HSE predicts that Hg2SiTe4 in I-4 has a mean atomic volume of 32.9 Å³/atom.
r²SCAN gives LaLuMg2 in Fm-3m a mean atomic volume of 28.5 Å³/atom.
r2SCAN+rVV10 predicts that Li2MgSnTe4 in Pmn21 has a mean atomic volume of 32.3 Å³/atom.
r2SCAN+rVV10 gives AcBr2Cl in Cmcm a mean atomic volume of 31.5 Å³/atom.
r2SCAN+rVV10 predicts that Cs2AgAuCl6 in I4/mmm has a mean atomic volume of 28.4 Å³/atom. In the lab, it shows a volume of 29.98 Å³/atom (diffraction).
r²SCAN gives spinel CdAl2O4 in Fd-3m a mean atomic volume of 10.5 Å³/atom.
r2SCAN+rVV10 gives chalcopyrite ZnGeAs2 in I-42d a mean atomic volume of 22.3 Å³/atom. As measured, it has a volume of 22.40 Å³/atom (diffraction).
r²SCAN predicts that ZrTi4Tc3 in P4/mmm has a mean atomic volume of 16.3 Å³/atom.